First-principles data

WC predicts that Al1 Zn3 (No. 2) has a calculated band gap of 0.00 eV.
When GeS (orthorhombic layered, Pnma) is measured, the band gap is 1.69 eV (80 K, optical absorption). M06-SX gives germanium(II) sulfide (GeS) (No. 156) a calculated band gap of 1.18 eV.
DFT-r2SCAN gives B2 Ga1 In3 P6 (No. 156) a calculated band gap of 0.00 eV.
DFT-HSE06 predicts that In2 Mg1 (No. 189) has a calculated band gap of 0.00 eV.
DFT-r2SCAN gives K4 Sb2 Zn1 (No. 166) (biaxially strained by +1% in the (10-10) plane) a calculated band gap of 1.27 eV.
DFT-r2SCAN gives Zr2PdSi2 (C2/m) a calculated band gap of 0.00 eV.
DFT-r2SCAN predicts that Fe1 In2 (No. 69) (in the unit cell of FeSn2) has a calculated band gap of 0.00 eV.
HSE12s gives double perovskite Ba2MnWO6 (Fm-3m) (remark: not the ground state) a calculated band gap of 3.21 eV.
r2SCANh gives Ba4 Cl5 Sb1 (No. 71) a calculated band gap of 2.05 eV.
DFT-PBEsol predicts that delafossite copper indium oxide has a calculated band gap of 0.37 eV.
DFT-HSE06 predicts that As1 Cu1 Se1 Si1 (No. 160) (in the unit cell of CuSiAsS) (remark: doubtful) has a calculated band gap of 0.41 eV.
RS-DDH gives calcium metavanadate (CaV2O6) (No. 12) (biaxially strained by -4.5% in the (001) plane) a calculated band gap of 5.45 eV.
DFT-PBEsol predicts that In4 Pd3 Pt5 (No. 2) has a calculated band gap of 0.00 eV.
In experiments on unstrained TeO3 (VF3-type rhombohedral (phase I, beta-TeO3), R-3c), the band gap is 3.25 eV (powder). DD-PBE0 gives TeO3 (R-3c) (+1.6% uniaxial strain along [0001], other dimensions held) a calculated band gap of 2.95 eV.
evGW0@r2SCAN gives Ba2Sr2P2O (I4/mmm) (+2% biaxial strain in the (001) plane, other dimensions held) a calculated band gap of 1.54 eV.
BEEF-vdW predicts that Al1 O3 Sr1 (No. 221) has a calculated band gap of 0.00 eV.
DFT-HSE06 predicts that S1 Te1 Tl1 (No. 1) (biaxially strained by +2.25% in the (001) plane) has a calculated band gap of 1.68 eV.
Experiment gives Se (P3121) at ambient pressure a band gap of 1.79 eV. HSE06+D3(BJ) gives trigonal elemental selenium (pressurized to 4 GPa) a calculated band gap of 0.97 eV.
PBEsol+D3(BJ) gives MgHg3S2Te2 (R3m) (-2% biaxial strain in the (0001) plane) a calculated band gap of 0.00 eV.
DFT (LDA) predicts that InAl5Sb6 (C222) has a calculated band gap of 0.91 eV.
DFT-HSE06 gives Ir1 Mn1 Te4 (No. 10) a calculated band gap of 0.00 eV.
Measurements on unstrained BaTiO3 (tetragonal, P4mm) find a band gap of 3.3 eV. DFT-r2SCAN predicts that BaTiO3 (Amm2) (+1.5% shear strain between [010] and [001]) has a calculated band gap of 2.59 eV.
DFT-HSE06 gives C1 F1 O3 Rb1 Sr1 (No. 187) a calculated band gap of 6.07 eV.
DFT (LDA) predicts that Pd2 W1 (No. 71) has a calculated band gap of 0.00 eV.